## anatase TiO₂ in I4₁/amd
SCAN results
volume per atom: 11.4 Å3/atom
experimental value: volume = 11.17 Å³/atom (diffraction)